First-principles data

At the PET-OMAD-S+D3(BJ) (machine-learned potential) level, AgI in Cmme, orthorhombic (remark: doubtful: it relaxed to a cell whose proportions differ from the given one's by over 8%; without LO-TO splitting) shows a maximum zone-center phonon frequency (no LO-TO splitting) of 222 cm⁻¹. When AgI (P63mc) is measured, the highest zone-centre phonon is 112 cm⁻¹ (nanostructure, Raman scattering). According to HSE06, Bi2ZrO5 in Cmc21 (on the lattice of Bi2TiO5) has a calculated bandgap energy of 3.74 eV. According to HSE06@PBE, Tl2NaRhF6 in Fm-3m, cubic has a calculated bandgap energy of 3.97 eV. According to HSE06, CdSiPAs in I212121, orthorhombic (cell parameters taken from MgSiPAs) has a calculated minimum direct energy gap of 1.719 eV.